Calculated properties

Task: estimate the optB88-vdW result for HfPt2Si2 (I4/mmm).
Answer: mean atomic volume 16.4 Å^3/atom

Task: estimate the DFT-LDA result for Hg5SSeTe3 (R3m) (-2% uniaxial strain along [0001]).
Answer: mean atomic volume 30.6 Å^3/atom

Q: What does PET-OMAD-S (machine-learned potential) give for Si4Sr3Y (Cm)?
A: The mean atomic volume is 25.0 Å^3/atom.

Q: What does r²SCAN give for NbPdAl (P63/mmc)?
A: The mean atomic volume is 15.7 Å^3/atom.

Q: What does GGA-PBEsol give for As2Hg (P-3m1)?
A: The mean atomic volume is 22.3 Å^3/atom.

Task: estimate the r²SCAN result for GeO5Sb2 (Cmc2_1).
Answer: mean atomic volume 14.4 Å^3/atom

Q: What does GGA-PBEsol give for ordered ScSi1.5Ge0.5 (R-3m)?
A: The mean atomic volume is 16.2 Å^3/atom.

Q: What does GGA-PBEsol give for wurtz-kesterite GeLi2Se4Zn?
A: The mean atomic volume is 23.0 Å^3/atom.
When GeLi2Se4Zn (Pc) is measured, the volume is 23.15 Å³/atom (296 K, diffraction).

Task: estimate the GGA-PBEsol result for B2Ir3Y (P6/mmm).
Answer: mean atomic volume 13.2 Å^3/atom
Measurements on B2Ir3Y (C2/m) find a volume of 13.18 Å³/atom (diffraction).

Task: estimate the GFN1-xTB (tight binding) result for AlAsInP (R3m) (under 1 GPa pressure).
Answer: mean atomic volume 23.3 Å^3/atom

Task: estimate the r2SCAN+rVV10 result for AsB4NP2 (Pm).
Answer: mean atomic volume 10.6 Å^3/atom

Task: estimate the HSE result for Al2Hf (P6/mmm).
Answer: mean atomic volume 17.5 Å^3/atom

Q: What does DFT-LDA give for P3S2TeY6 (C2/m)?
A: The mean atomic volume is 21.9 Å^3/atom.

Q: What does PET-OMAD-S (machine-learned potential) give for AsLuO8VY (I-4m2)?
A: The mean atomic volume is 13.1 Å^3/atom.

Task: estimate the HSE result for B20 AlPt (under uniaxial strain of +1.2% in the [111] direction).
Answer: mean atomic volume 14.5 Å^3/atom

Q: What does HSEsol+SOC give for InSbV6 (Pm-3)?
A: The mean atomic volume is 14.3 Å^3/atom.

Task: estimate the DFT-LDA result for GaAl3Sb3As (Pmm2).
Answer: mean atomic volume 26.7 Å^3/atom

Task: estimate the HSE result for GeP2 (Pa-3) (under 16 GPa pressure).
Answer: mean atomic volume 15.3 Å^3/atom

Task: estimate the SevenNet-0 (machine-learned potential) result for LaNiSi2 (R3m).
Answer: mean atomic volume 18.6 Å^3/atom

Q: What does GGA-PBEsol give for CSZr2 MAX phase (P6_3/mmc)?
A: The mean atomic volume is 15.0 Å^3/atom.
In experiments on CSZr2 (P63/mmc), the volume is 15.12 Å³/atom (diffraction).

Task: estimate the r²SCAN result for AuMoV2 (P4/mmm).
Answer: mean atomic volume 14.8 Å^3/atom

Task: estimate the r²SCAN result for Al2Ga2NSb3 (Cm).
Answer: mean atomic volume 23.4 Å^3/atom

Q: What does BLYP give for CsHSn (Ama2)?
A: The mean atomic volume is 38.2 Å^3/atom.

Q: What does HSE give for CoGePd5Si2 (Amm2)?
A: The mean atomic volume is 13.8 Å^3/atom.

Task: estimate the r²SCAN result for AgCuInSc (F-43m) ((001) biaxial strain, ε = -2%).
Answer: mean atomic volume 17.5 Å^3/atom

Q: What does GGA-PBEsol give for GaNiSn (F-43m)?
A: The mean atomic volume is 17.1 Å^3/atom.

Q: What does HSE give for AgGa4InSe4Te4 (P-42m)?
A: The mean atomic volume is 29.1 Å^3/atom.

Task: estimate the r²SCAN result for La3P4Y (Pm-3m).
Answer: mean atomic volume 26.7 Å^3/atom

Q: What does r2SCAN+D3(BJ) give for HfSSe (P3m1) (at 1 GPa)?
A: The mean atomic volume is 23.1 Å^3/atom.

Task: estimate the DFT-LDA result for CrMo2S2Se4 (P3m1) (remark: not the ground state; doubtful).
Answer: mean atomic volume 18.6 Å^3/atom

Q: What does GGA-PBEsol give for Al5GaP6 (C222)?
A: The mean atomic volume is 20.4 Å^3/atom.

Q: What does PET-MAD-S 1.6 (machine-learned potential) give for Ag2CdS3SeSn (Cm)?
A: The mean atomic volume is 25.3 Å^3/atom.